Computed values

Task: estimate the evGW0@r2SCAN result for Ca2CdH6 (space group Fm-3m).
Answer: calculated smallest direct gap 2.265 eV

Q: What does MN12-SX give for CaAl2C2 (space group P-3m1)?
A: The calculated smallest direct gap is 2.821 eV.

Q: What does LC-ωPBE give for Cd3Zn3S2Te4 (space group Cm)?
A: The calculated smallest direct gap is 5.924 eV.

Q: What does DFT-HSE06 give for TiSi3C4 (space group R3m)?
A: The calculated smallest direct gap is 2.357 eV.

Task: estimate the DFT-HSE06 result for MgPbPAs (space group I2_12_12_1).
Answer: calculated smallest direct gap 0.759 eV

Task: estimate the DFT-PBEsol result for Ca2AlTaO6 (space group Fm-3m).
Answer: calculated smallest direct gap 3.592 eV

Task: estimate the B3LYP result for Al2BP2As (space group P3m1) (+1% equibiaxial strain in (0001), other strain components zero).
Answer: calculated smallest direct gap 2.486 eV

Q: What does DD-PBE0 give for InAl3As2Sb2 (space group R3m) (at a pressure of 1.5 GPa)?
A: The calculated smallest direct gap is 1.024 eV.

Task: estimate the B1WC result for Fr2LuAgBr6 (space group Fm-3m) (-1.5% uniaxial strain along [110]).
Answer: calculated smallest direct gap 4.426 eV

Q: What does DFT-HSE06 give for ZnLuNO (space group Pmma)?
A: The calculated smallest direct gap is 2.302 eV.

Q: What does HSE06+D3(BJ) give for In2Ga6Se7S (space group P3m1) (+0.5% (0001) biaxial strain)?
A: The calculated smallest direct gap is 1.441 eV, the energy relative to the unstrained cell is 0.447 meV/atom and the mean in-plane stress, positive in tension is 0.580 GPa.

Q: What does vdW-DF-cx give for GaAlN2 (space group Pmm2)?
A: The calculated smallest direct gap is 2.613 eV.

Task: estimate the WC result for MgHfN2 (space group I4_1/amd) (uniaxially strained by +2.4% along [100]).
Answer: calculated smallest direct gap 0.634 eV

As measured, Ga2Te5 (I4/m) has a smallest direct gap of 1.36 eV (film, optical absorption corrected for scattering).
Task: estimate the AM05 result for Ga2Te5 (space group I4/m) (uniaxially strained by +2.4% along [001]).
Answer: calculated smallest direct gap 0.896 eV

Task: estimate the DFT (LDA) result for MgGaTlSe2Te2 (space group C2).
Answer: calculated smallest direct gap 0.376 eV

Task: estimate the evGW0@PBEsol result for CoAsO4 (space group C2/m) (at 4 GPa).
Answer: calculated smallest direct gap 2.910 eV

In experiments on ZnTe (P63mc), the band gap is 2.3 eV (nanostructure, micro-photoluminescence of single nanowires at room temperature).
Task: estimate the DFT-HSE06 result for wurtzite ZnTe (space group P6_3mc) (sheared by +3.38% between the [0001] and [1-100] axes).
Answer: calculated smallest direct gap 2.221 eV

Q: What does r2SCANh give for ScAuGe (space group F-43m) (-1.6% uniaxial strain along [111])?
A: The calculated smallest direct gap is 1.306 eV.

Task: estimate the DFT-HSE06 result for Y2S2Te (space group Immm).
Answer: calculated smallest direct gap 2.899 eV

Task: estimate the DFT-HSE06 result for RbLiPtF6 (space group P312).
Answer: calculated smallest direct gap 5.020 eV

Task: estimate the TASK result for Ba2SrPbSe4 (space group P2/m) (+0.75% (001) biaxial strain).
Answer: calculated smallest direct gap 3.432 eV

Task: estimate the r2SCAN+D3(BJ)-ATM result for InGa6P4Sb3 (space group Cm).
Answer: calculated smallest direct gap 0.473 eV

Experimentally, SiC (3C, F-43m) has a smallest direct gap of 6.0 eV (298 K).
Task: estimate the revTPSS result for SiC (space group P3m1).
Answer: calculated smallest direct gap 2.693 eV

Q: What does Hartree-Fock give for Bi2Si2O7 (space group C2/m)?
A: The calculated smallest direct gap is 10.12 eV.